YAuO$_{2}$(10-10) slab [P6$_{3}$/mmc], 12.2 Å thin film | MACE-MPA-0+D3(BJ) (machine-learned potential) | surface energy per unit area 1.03 J/m^2
Mg$_{14}$ZrAl [Amm2], $\mathrm{Pb_{Mg}}$ (site 5 of 7), 1 of 28 replaced | r2SCAN | substitutional energy -0.22 eV
Fe$_{2}$Ni$_{3}$Cu(110) slab [P4/mmm], 5.3 Å thin film | N12 (remark: doubtful: it includes the strain energy of another functional's geometry) | surface energy per unit area 2.38 J/m^2
Pd$_{12}$CuIn$_{3}$ [P4/mmm], $\mathrm{Hg_{In}}$ (site 1 of 2), 1 of 6 replaced | r2SCAN | a 3.997 angstrom | c-axis length 15.56 angstrom | mean distance between the dopant and its 12 nearest neighbours 2.842 angstrom | relative change in mean atomic volume 0.151 %
LaIr$_{2}$Ge$_{2}$ [P4/nmm] | PBEsol | calculated bandgap energy 0.00 eV [observed: band gap 0 eV (a metal, no gap)]
chromium pentafluoride (CrF$_{5}$) [Pbcm], $\mathrm{Cl_{F}}$ (site 3 of 4), 1 of 20 replaced | HSE06 (remark: doubtful) | calculated width of the largest electronic gap close to E$_{F}$ 1.986 eV
V$_{5}$S$_{4}$ [I4/m] | BLYP | density of states within about 0.4 eV of the Fermi energy 0.652 states/eV per atom
VPdS$_{2}$(11-20) slab [P-6m2], 7.7 Å thin film | HSEsol | calculated bandgap energy 0.00 eV
V$_{2}$CdCl$_{6}$ [C2/m], 2D sheet, 2L | rVV10 (remark: not the ground state; doubtful) | direction-averaged hole mass m$_{h}$ (harmonic mean) 4.106 m_e
Ba$_{2}$LaTaO$_{6}$ [C2/m], $\mathrm{Sc_{Ta}}$, 1 of 4 replaced | r2SCAN+rVV10 | net spin magnetisation per cell 2 μ_B | largest local magnetic moment (spin contribution) 0.292 μ_B
AgCu$_{6}$ [R-3], $\mathrm{v_{Cu}}^{×}$, 28-atom simulation cell | r2SCAN+SOC | density of states within about 0.4 eV of the Fermi energy 0.298 states/eV per atom
Y$_{6}$GaSn$_{2}$(10-10) slab [P-62m], 14.2 Å thin film | r2SCAN+SOC | work function Φ 2.95 eV
YPtAg(010) slab [Cmcm], 4.8 Å thin film | r2SCAN | surface energy per unit area 1.57 J/m^2
Al2BiBO6 [#5] | SevenNet-0 (machine-learned potential) | heat of formation -2.38 eV per atom
TaNi2Al [Fm-3m], (110) surface, 10.5 Å film | LDA | density of states within about 0.2 eV of the Fermi energy 0.657 states/eV per atom
B2 NiMn | r2SCAN | density of states within about 0.4 eV of the Fermi energy 0.492 states/eV per atom | DOS spin polarization near E$_{F}$ -37.11 % | largest local magnetic moment (spin contribution) 3.855 μ_B